Computed values

Cs2MoI3Br3 (P-3m1), 2 + 2 superlattice / PBEsol / magnetic moment per atom: 0.22 μ_B/atom
L21 AlCo2Ta / PBEsol+SOC / magnetic moment per atom: 0.49 μ_B/atom [measured: saturation moment per atom 0.375 μB (L2_1)]
ZrTiMn4 (F-43m) / WC / magnetic moment per atom: 0.39 μ_B/atom
Fe3MnNiPd (Pm) / PBEsol (remark: doubtful) / magnetic moment per atom: 0.90 μ_B/atom
Mn2Ga2Se5, sheet, two layers, parallel, Se over Ga / rVV10 / magnetic moment per atom: 1.05 μ_B/atom
Fe2MoPt4W (P4/mmm), 1 + 1 superlattice / HSE06 / magnetic moment per atom: 0.90 μ_B/atom
Ba2CoMg4Pt (Amm2), 1 + 1 superlattice / HSE06 / magnetic moment per atom: 0.21 μ_B/atom
FeCo2Ga (Fm-3m) / TASK / magnetic moment per atom: 1.40 μ_B/atom [measured: saturation moment per atom 1.26 μB]
Co2FeGe2Mn (Pmc21), 1 + 1 superlattice / PBEsol / magnetic moment per atom: 0.99 μ_B/atom
GdLaO8Ta2 (P2), 1 + 1 superlattice / PBEsol+SOC / magnetic moment per atom: 0.58 μ_B/atom
Cr2Rh3Ru3Zn4 (Pmmm), 2 + 2 superlattice / r²SCAN / magnetic moment per atom: 0.36 μ_B/atom
Fe2PtTa (P4/mmm) / r2SCAN+SOC / magnetic moment per atom: 0.73 μ_B/atom